Q: What does r2SCAN, Reuss's bound at 300 K give for CaPd2Si (space group Pnma)?
A: The bulk modulus (Reuss bound) at 300 K calculated with r²SCAN is 101.0 GPa.

Task: estimate the r2SCAN, Reuss's bound at 300 K result for Gd3GaO6 (space group Cmc21).
Answer: bulk modulus (Reuss bound) at 300 K calculated with r²SCAN 138.3 GPa

Task: estimate the r2SCAN, Reuss's bound at 300 K result for Zr4GaC2 (space group Cmcm).
Answer: bulk modulus (Reuss bound) at 300 K calculated with r²SCAN 154.2 GPa

Q: What does r2SCAN, Reuss's bound at 300 K give for YAl2 (space group Fd-3m)?
A: The bulk modulus (Reuss bound) at 300 K calculated with r²SCAN is 81.8 GPa.
Experimentally, it has a bulk modulus of 80 GPa.

Task: estimate the r2SCAN, Reuss's bound at 300 K result for ZrO2 (space group Pca21).
Answer: bulk modulus (Reuss bound) at 300 K calculated with r²SCAN 194.6 GPa
When ZrO2 (ZrO2 type, 7-coordinated, P21/c) is measured, the bulk modulus is 210 GPa.

Task: estimate the r2SCAN, Reuss's bound at 300 K result for YAl (space group Pm-3m).
Answer: bulk modulus (Reuss bound) at 300 K calculated with r²SCAN 62.6 GPa

Q: What does r2SCAN, Reuss's bound at 300 K give for KNb3O8 (space group P21/c)?
A: The bulk modulus (Reuss bound) at 300 K calculated with r²SCAN is 67.5 GPa.

Q: What does r2SCAN, Reuss's bound at 300 K give for MgZr2O5 (space group Cmcm)?
A: The bulk modulus (Reuss bound) at 300 K calculated with r²SCAN is 148.1 GPa.

Q: What does r2SCAN, Reuss's bound at 300 K give for Ca3In2O6 (space group Pmc21)?
A: The bulk modulus (Reuss bound) at 300 K calculated with r²SCAN is 117.6 GPa.

Task: estimate the r2SCAN, Reuss's bound at 300 K result for Sc2InAl2 (space group P4/mbm).
Answer: bulk modulus (Reuss bound) at 300 K calculated with r²SCAN 71.3 GPa

Task: estimate the r2SCAN, Reuss's bound at 300 K result for Fe5Co24 (space group I-43m).
Answer: bulk modulus (Reuss bound) at 300 K calculated with r²SCAN 203.3 GPa

Task: estimate the r2SCAN, Reuss's bound at 300 K result for La2Ga2Sn3 (space group C2/m).
Answer: bulk modulus (Reuss bound) at 300 K calculated with r²SCAN 49.4 GPa

Q: What does r2SCAN, Reuss's bound at 300 K give for HfGeH (space group C2/m)?
A: The bulk modulus (Reuss bound) at 300 K calculated with r²SCAN is 109.9 GPa.

Task: estimate the r2SCAN, Reuss's bound at 300 K result for Cs2Li2SiO4 (space group P-1).
Answer: bulk modulus (Reuss bound) at 300 K calculated with r²SCAN 36.7 GPa

Task: estimate the r2SCAN, Reuss's bound at 300 K result for Hf3AlB8 (space group P6/mmm).
Answer: bulk modulus (Reuss bound) at 300 K calculated with r²SCAN 222.9 GPa

Task: estimate the r2SCAN, Reuss's bound at 300 K result for SrLaMnNbO6 (space group Pc).
Answer: bulk modulus (Reuss bound) at 300 K calculated with r²SCAN 140.9 GPa

Q: What does r2SCAN, Reuss's bound at 300 K give for MgMn2As2 (space group P-3m1)?
A: The bulk modulus (Reuss bound) at 300 K calculated with r²SCAN is 60.3 GPa.

Q: What does r2SCAN, Reuss's bound at 300 K give for Heusler Co2ZrSn?
A: The bulk modulus (Reuss bound) at 300 K calculated with r²SCAN is 154.0 GPa.

Q: What does r2SCAN, Reuss's bound at 300 K give for Y2Mo2C3 (space group C2/m)?
A: The bulk modulus (Reuss bound) at 300 K calculated with r²SCAN is 156.1 GPa.

Task: estimate the r2SCAN, Reuss's bound at 300 K result for NiGeF6 (space group R-3).
Answer: bulk modulus (Reuss bound) at 300 K calculated with r²SCAN 31.3 GPa

Task: estimate the r2SCAN, Reuss's bound at 300 K result for Co4Ni7Cu (space group P-3m1).
Answer: bulk modulus (Reuss bound) at 300 K calculated with r²SCAN 203.5 GPa

Task: estimate the r2SCAN, Reuss's bound at 300 K result for YNiGe (space group Pnma).
Answer: bulk modulus (Reuss bound) at 300 K calculated with r²SCAN 105.5 GPa

Q: What does r2SCAN+rVV10, Reuss's bound at 300 K give for Nb3S2 (space group I4/mmm)?
A: The bulk modulus (Reuss bound) at 300 K calculated with r²SCAN is 43.2 GPa.

Task: estimate the r2SCAN, Reuss's bound at 300 K result for double perovskite Ba2MnReO6.
Answer: bulk modulus (Reuss bound) at 300 K calculated with r²SCAN 127.5 GPa

Q: What does r2SCAN, Reuss's bound at 300 K give for half-Heusler LiAlSi?
A: The bulk modulus (Reuss bound) at 300 K calculated with r²SCAN is 63.8 GPa.

Q: What does r2SCAN, Reuss's bound at 300 K give for Sc2NiIn8 (space group P4/mmm)?
A: The bulk modulus (Reuss bound) at 300 K calculated with r²SCAN is 65.6 GPa.

Task: estimate the r2SCAN, Reuss's bound at 300 K result for YNiSi3 (space group Cmmm).
Answer: bulk modulus (Reuss bound) at 300 K calculated with r²SCAN 121.0 GPa

Task: estimate the r2SCAN, Reuss's bound at 300 K result for Cr4GaAlC2 (space group P-6m2).
Answer: bulk modulus (Reuss bound) at 300 K calculated with r²SCAN 150.3 GPa

Q: What does r2SCAN, Reuss's bound at 300 K give for double perovskite Ca3TeO6?
A: The bulk modulus (Reuss bound) at 300 K calculated with r²SCAN is 119.1 GPa.

Q: What does r2SCAN, Reuss's bound at 300 K give for Pd3Cu13 (space group Amm2)?
A: The bulk modulus (Reuss bound) at 300 K calculated with r²SCAN is 156.3 GPa.

Q: What does r2SCAN, Reuss's bound at 300 K give for MgVO3 (space group Cmcm)?
A: The bulk modulus (Reuss bound) at 300 K calculated with r²SCAN is 116.9 GPa.

Task: estimate the r2SCAN, Reuss's bound at 300 K result for CaAl4O7 (space group C2/c).
Answer: bulk modulus (Reuss bound) at 300 K calculated with r²SCAN 119.9 GPa
As measured, it has a bulk modulus of 123 GPa (single crystal, high-pressure synchrotron single-crystal X-ray diffraction).